Calculated properties

Compound	Space group	System	Method	Remark	Result	lab value
trigonal indium manganese vanadium fluoride InMnVF6	P312	uniaxial ε_[11-20] = -3.6%, ε⊥ = 0	PBEsol+U	-	net magnetization 0.78 Bohr magnetons per atom	-
Sn4SSe3	C2/m	-2.4% uniaxial strain along [001]	PBEsol	-	volume per atom 25.4 Å³ per atom	-
cubic tantalum cobalt silicide TaCoSi	F-43m	-	PET-OMat-S (machine-learned potential)	-	volume per atom 14.9 Å³ per atom	-
tetragonal calcium copper bismuth antimonide Ca2Cu2BiSb	P-4m2	-	HISS+SOC	-	calculated bandgap energy 0.00 eV	-
hexagonal scandium indium gallium nitride Sc4InGaN2	P-6m2	-	PBEsol	-	second-order elastic constant C33 218.2 GPa; second-order elastic constant C44 70.13 GPa; Hill-averaged Poisson ratio 0.223; polycrystalline longitudinal sound velocity 6.501 km/s; aggregate shear-wave velocity VS 3.884 km/s; Debye characteristic temperature from elastic data 507.2 K	-
tetragonal Ti6IrCo intermetallic	I4/mmm	-	PBEsol	-	net magnetization 0.08 Bohr magnetons per atom	-
In2S3	R-3c	+1.5% uniaxial strain along [0001]	PBEsol	-	volume per atom 22.1 Å³ per atom	unstrained In2S3 (R-3c): volume = 21.83 Å³/atom (diffraction)
Hf6AlGaN2	Amm2	-0.8% uniaxial strain along [001]	r2SCAN	-	volume per atom 16.3 Å³ per atom	-
orthorhombic In2AlBN4	Amm2	-	HSE06	-	calculated direct gap Eg,dir 1.667 eV; 50th-percentile optical transition energy 7.423 eV	-
tetragonal Ni6CuAgGa4 intermetallic	I4/mmm	+2% isotropic strain within the (100) plane	r2SCAN	-	density of states N(E) averaged over approximately EF ± 0.4 eV 0.487 states/eV per atom; E_strained − E_unstrained 7.764 meV/atom; direction-averaged in-plane stress σip (positive for tension) 4.889 GPa	-
SrIrNiBiSb	P4/nmm	-	PBEsol	-	optical reflectance for 589 nm light 43.63 %; 589 nm refractive index 2.374; extinction coefficient at 589 nm 2.337; 193 nm refractive index 1.680; extinction coefficient at 193 nm 2.197	-
hexagonal Sc2Hf3Fe intermetallic	P6_3/mmc	-	r2SCAN	-	calculated bandgap energy 0.00 eV	-
tetragonal LaRhNiSnSb	P4/nmm	-1% isotropic strain within the (100) plane	BEEF-vdW	-	volume per atom 21.0 Å³ per atom	-
tetragonal nickel lithium phosphide Ni5LiP	P4/mmm	+4.5% strain applied along the [110] axis	HSE06	-	calculated bandgap energy 0.00 eV	-
cubic NbRuCu4 intermetallic	F-43m	-	MS1	-	density of states N(E) averaged over approximately EF ± 0.2 eV 0.546 states/eV per atom	-
trigonal AlAsSiS	P3m1	-1% isotropic strain within the (0001) plane	rev-vdW-DF2	-	CBM effective mass 0.49 mₑ	-
tetragonal Rb2MoOCl5	I4mm	(110)-plane biaxial strain: +2%, cell clamped out of plane	LDA	doubtful	CBM effective mass 1.72 mₑ	-
La4Ir3Sn	Pmm2	at 3 GPa	PBEsol	-	calculated bandgap energy 0.00 eV	-
Cu3AsSe4	Fmm2	-	PET-MAD-S 1.6 (machine-learned potential)	-	volume per atom 21.4 Å³ per atom	-
tetragonal Co3Pt5 intermetallic	P4/mmm	-	SCAN+rVV10	-	volume per atom 13.4 Å³ per atom	-
trigonal Ti2ZrSe2Te4	P3m1	+0.8% isotropic strain within the (0001) plane	rVV10	-	density of states N(E) averaged over approximately EF ± 0.2 eV 0.729 states/eV per atom; E_strained − E_unstrained 1.143 meV/atom; direction-averaged in-plane stress σip (positive for tension) 0.719 GPa	-
monoclinic Hf2MnSe3S3	Cm	-	PBEsol+DMFT	-	largest screened d-shell local moment in the paramagnetic phase 3.427 Bohr magnetons; maximum equal-time d-shell moment 3.632 Bohr magnetons	-
trigonal indium manganese gallium chloride InMnGaCl6	P312	-	HSE06	-	highest spin magnetic moment among all atomic sites 4.547 Bohr magnetons	-
WSSe	P3m1	-0.75% biaxial strain in the (0001) plane	PET-OMat-S+D3(BJ) (machine-learned potential)	-	volume per atom 18.5 Å³ per atom	-
tetragonal scandium indium gallium nitride ScInGa2N4	P4/mmm	-	WC	doubtful: it includes the strain energy of another functional's geometry	E_f -0.62 eV per atom	-
monoclinic cobalt phosphoselenide	P2_1/c	+2.4% isotropic strain within the (100) plane	r2SCAN	-	volume per atom 15.5 Å³ per atom	-
delta′-dititanium nitride	-	+2.25% isotropic strain within the (110) plane	r2SCAN	-	volume per atom 13.0 Å³ per atom	unstrained Ti2N (I41/amd): volume = 12.58 Å³/atom (diffraction)
monoclinic Ba2TiO2S2	P2_1/m	-	PBEsol	-	CBM effective mass 1.76 mₑ	-
rhombohedral yttrium arsenide Y5As	R-3m	-	r2SCAN+D3(BJ)-ATM	-	volume per atom 31.5 Å³ per atom	-
In2AlP3	C2/m	-	r2SCAN+rVV10	-	calculated bandgap energy 0.00 eV	-
rhombohedral nickel vanadium tantalum oxide Ni2VTaO6	R3	-	OFR2	-	highest spin magnetic moment among all atomic sites 1.685 Bohr magnetons	-
monoclinic strontium lead bismuth oxide SrPbBi4O8	Cm	-	MACE-MPA-0+D3(BJ) (machine-learned potential)	without LO-TO splitting	highest optical phonon frequency at Γ 620 cm^-1	-